r²SCAN+SOC predicts that As substituting for S (site 1 of 3) in WSn3S5Se3 (Cm) (1-in-10 replacement) has a density of states within about 0.4 eV of the Fermi level of 0.270 states/eV per atom.

DFT (r2SCAN) predicts that the (110) surface of CrMn2C (Cmcm) (film thickness 5.1 Å) (remark: doubtful) has a surface energy of 2.1 J/m2.

DFT-PBEsol predicts that CsCl-type ZrCo (remark: not the ground state) has a volume of 15 Å³/atom. Experiment gives it a volume of 16.29 Å³/atom (diffraction).

DFT (r2SCAN) gives the (100) surface of Sr2Ti2As2OF2 (I4/mmm) (film thickness 4.0 Å) a mean distance to the nearest neighbour of 2.309 Å, a distance between the film's outermost nuclei of 4.386 Å and a shortest distance between two atoms of 2.039 Å.

SevenNet-l3i5 (machine-learned potential) gives the neutral In vacancy (site 4 of 5) in In5GaAs4Sb2 (Pmm2) (24 atoms per supercell, pure elements as reference) a formation energy of 1.5 eV.

DFT-PBEsol predicts that neutral Cu in an interstitial position in MgZn5S4Se2 (Cm) (24 atoms per supercell, pure elements as reference) has a formation energy of 2.6 eV.

HSE06+D3 predicts that a sheet of GaSF (Pnnm) (3-layer) has a mean distance to the nearest neighbour of 1.940 Å, a height between the outermost atoms of 15.99 Å and a mean spacing of the layers of 5.844 Å.

DFT-PBEsol gives the (10-10) surface of Sc3NiAu2 (P-3m1) (film thickness 8.0 Å) a density of states within about 0.2 eV of the Fermi level of 0.698 states/eV per atom.